Calculated properties

Compound  Space group  System  lab value  Theory  Magnetic moment per atom [μB per atom]
VRuCoGa  #99  -  VRuCoGa (alloy, Pm-3m): saturation moment per atom 0.21 μB (5 K, VSM magnetisation isotherm up to 40 kOe)  TM  0.28
CoPt2Cu  R3m  (11-20) surface, 6.7 Å film  -  r2SCAN  0.64